DFT results

Formula  Symmetry  Theory  Result  experiment
intermetallic Sc<sub>2</sub>IrSn  P4/mmm  r2SCAN meta-GGA  real part ε<sub>1</sub> of the complex permittivity for 633 nm light 4.7; imaginary part of the dielectric function at 633 nm 21  -
C<sub>2</sub>H<sub>5</sub>CdN<sub>3</sub>O<sub>5</sub>S  P-1  HSE06 hybrid DFT  computed band gap E<sub>g</sub> 6.40 eV  -
RbNaReBr<sub>6</sub> (rubidium sodium rhenium bromide)  P-31c  r2SCAN+rVV10  electron occupation of the 4p subshell per rubidium atom 6.0; occupied Rb 4p band centre relative to the VBM -9.81 eV; electron occupation of the 5d subshell per rhenium atom 5.1; occupied Re 5d band centre relative to the VBM -2.70 eV; electron occupation of the 4p subshell per bromine atom 5.4; occupied Br 4p band centre relative to the VBM -2.02 eV  -
Fr<sub>3</sub>BiO<sub>4</sub> (francium bismuth oxide)  P-1  r2SCAN+rVV10  formation energy -1.40 eV atom⁻¹  -
manganese(III) sulfide (Mn<sub>2</sub>S<sub>3</sub>)  C2/m  r2SCAN meta-GGA  shortest Mn–S bond length 2.37 Å  -
intermetallic TiNbPt<sub>2</sub>  Cmmm  r2SCAN meta-GGA  product of resistivity and electron mean free path along the least favourable axis 13.8 ×10⁻¹⁶ Ω m²  -
Sr<sub>3</sub>V<sub>5</sub>S<sub>11</sub> (strontium vanadium sulfide)  C2/c  r2SCAN meta-GGA  electron occupation of the 3d subshell per vanadium atom 3.7; occupied V 3d band centre relative to the VBM -2.31 eV; electron occupation of the 3p subshell per sulfur atom 4.8; occupied S 3p band centre relative to the VBM -3.19 eV  -
CoSbO2I  P21/m  r2SCAN+U+rVV10  magnetic moment per atom 0.00 μB per atom  -
Ba<sub>2</sub>V<sub>2</sub>F<sub>11</sub> (barium vanadium fluoride)  P3<sub>2</sub>  HSE06 hybrid DFT  maximum absolute local magnetic moment on V (atomic-sphere integration) 1.47 μ_B  -
intermetallic ScMgInSn  Pmmm  r2SCAN meta-GGA  unscreened plasma energy of the conduction electrons 5.61 eV; minimum Drude plasma frequency over polarization directions 5.53 eV; position of the lowest plasmon resonance 13.11 eV; plasmonic quality factor −ε<sub>1</sub>/ε<sub>2</sub> at 633 nm 0.42; solar absorptivity of the opaque material 36 %; luminous transmittance T<sub>lum</sub> for a 10 nm thin film 21 %  -
B<sub>4</sub>LaO<sub>12</sub>Tl<sub>3</sub>  R32  r2SCAN meta-GGA  average volume per atom 12.4 Å³ per atom  -
RbInIBr  P4/mmm  r2SCAN+rVV10  occupied I 5p band centre relative to the VBM -2.27 eV; electron occupation of the 4p subshell per bromine atom 5.5; occupied Br 4p band centre relative to the VBM -2.41 eV  -
Y<sub>2</sub>AlSi<sub>2</sub> (yttrium aluminum silicide)  Immm  r2SCAN meta-GGA  zz component of the Y electric-field-gradient tensor in its principal axis system -1.76 ×10²¹ V/m²; EFG asymmetry (Y) 0.61; zz component of the Al electric-field-gradient tensor in its principal axis system -1.76 ×10²¹ V/m²; EFG asymmetry (Al) 0.31; magnitude of C<sub>Q</sub>(Al) 6.25 MHz; max. NQR freq. (Al) 1.84 MHz  -
iron vanadate-II  -  r2SCAN+U  computed band gap E<sub>g</sub> 2.42 eV  FeVO4 (phase I, P-1): band gap 2.1 eV
Ge<sub>3</sub>SeTe<sub>2</sub>  P-3m1  r2SCAN+rVV10  energy offset between the first and second valence bands 1.14 eV  -
Y2RuZn6  P-3m1  r2SCAN meta-GGA  CIE 1976 lightness 82; a* -2; b* 0.00; chroma C* 2  -
MgAuF<sub>6</sub> (magnesium gold fluoride)  R-3  r2SCAN meta-GGA  zz component of the Mg electric-field-gradient tensor in its principal axis system -2.09 ×10²¹ V/m²; EFG asymmetry (Mg) 0.11; magnitude of C<sub>Q</sub>(Mg) 10.1 MHz; max. NQR freq. (Mg) 3.01 MHz; zz component of the F electric-field-gradient tensor in its principal axis system 24.5 ×10²¹ V/m²; EFG asymmetry (F) 0.11  -
CoIn<sub>2</sub>SnO<sub>6</sub> (cobalt indium tin oxide)  R3  r2SCAN+U  molecular-field ordering temperature 2.9 K; Curie-Weiss temperature θ<sub>CW</sub> -7.5 K; spin-wave bandwidth 0.87 meV; max. magnon speed 0.53 km/s  -
La<sub>6</sub>Ag<sub>3</sub>N<sub>2</sub> (lanthanum silver nitride)  I4/mmm  r2SCAN meta-GGA  imaginary part of the interband dielectric function at 0.5 eV 75; imaginary part of the interband dielectric function at 0.75 eV 54; imaginary part of the interband dielectric function at 1 eV 24; imaginary part of the interband dielectric function at 1.25 eV 18; imaginary part of the interband dielectric function at 1.5 eV 11; imaginary part of the interband dielectric function at 2 eV 7.6  -
C<sub>12</sub>H<sub>10</sub>Hg  P2<sub>1</sub>/c  r2SCAN+rVV10  average volume per atom 9.9 Å³ per atom  volume 10.42 Å³/atom (120 K, diffraction)
intermetallic SrZnGaAl<sub>2</sub>  Imm2  r2SCAN meta-GGA  zz component of the Sr electric-field-gradient tensor in its principal axis system 2.06 ×10²¹ V/m²; EFG asymmetry (Sr) 0.06; magnitude of C<sub>Q</sub>(Sr) 15.2 MHz; max. NQR freq. (Sr) 2.53 MHz; zz component of the Zn electric-field-gradient tensor in its principal axis system -3.43 ×10²¹ V/m²; EFG asymmetry (Zn) 0.02  -
Cl<sub>2</sub>Fe<sub>5</sub>O<sub>18</sub>Te<sub>6</sub>  P1  r2SCAN+U+rVV10  electron occupation of the 3d subshell per iron atom 5.7; occupied Fe 3d band centre relative to the VBM -6.45 eV; electron occupation of the 5s subshell per tellurium atom 1.4; occupied Te 5s band centre relative to the VBM -9.48 eV; electron occupation of the 5p subshell per tellurium atom 1.9; occupied Te 5p band centre relative to the VBM -5.72 eV  -
BeVF<sub>5</sub> (beryllium vanadium fluoride)  C2/c  r2SCAN+U  magnetic moment per atom 0.29 μB per atom  -
Sc6FeGa2  P-62m  r2SCAN meta-GGA  elastic stiffness C11 126 GPa; elastic stiffness C12 41.2 GPa; elastic stiffness C13 55.6 GPa; elastic stiffness C33 102 GPa; elastic stiffness C44 55.6 GPa  -
HfNbB4  P6/mmm  r2SCAN meta-GGA  computed band gap E<sub>g</sub> 0.00 eV  -
Ag<sub>2</sub>GaAlTe<sub>4</sub> (silver gallium aluminum telluride)  I-4  r2SCAN + spin-orbit coupling  valence-band spin-orbit splitting Δ<sub>SO</sub> 0.66 eV; magnitude of the valence-band spin splitting 18 meV; linear spin-splitting coefficient for holes 0.43 eV Å; SOC-induced conduction-band spin splitting 0.00 meV; spin-splitting coefficient α<sub>CB</sub> 0.06 eV Å  -
intermetallic Ca<sub>2</sub>PtZn<sub>3</sub>Ga<sub>4</sub>  P-4m2  r2SCAN meta-GGA  real part ε<sub>1</sub> of the complex permittivity for 633 nm light -16; imaginary part of the dielectric function at 633 nm 15  -
ZrTi<sub>2</sub>AgC (zirconium titanium silver carbide)  P4/mmm  r2SCAN meta-GGA  volume-normalised absorption cross-section of a small spherical particle in water over 400–700 nm 15 μm²/μm³; volume-normalised absorption cross-section of a small spherical particle in water over 700–1350 nm 4.9 μm²/μm³  -
intermetallic Ni<sub>2</sub>ZnGa  Fm-3m  r2SCAN meta-GGA  incompressibility 175 GPa  -
Ca<sub>4</sub>In<sub>3</sub>Ge (calcium indium germanide)  Pmm2  r2SCAN meta-GGA  elastic stiffness C44 14.3 GPa; elastic stiffness C55 33.1 GPa; elastic stiffness C66 36.8 GPa  -
intermetallic La<sub>2</sub>Pt<sub>2</sub>Au  P4/mbm  r2SCAN meta-GGA  unscreened plasma energy of the conduction electrons 3.73 eV; minimum Drude plasma frequency over polarization directions 3.60 eV; position of the lowest plasmon resonance 11.09 eV; plasmonic quality factor −ε<sub>1</sub>/ε<sub>2</sub> at 633 nm 0.15; solar absorptivity of the opaque material 44 %; luminous transmittance T<sub>lum</sub> for a 10 nm thin film 38 %  -
BaYbCdP<sub>2</sub> (barium ytterbium cadmium phosphide)  Cmc2<sub>1</sub>  r2SCAN+rVV10  occupied Cd 4d band center relative to the Fermi level -9.67 eV; electron occupation of the 3p subshell per phosphorus atom 4.4; occupied P 3p band center relative to the Fermi level -2.92 eV  -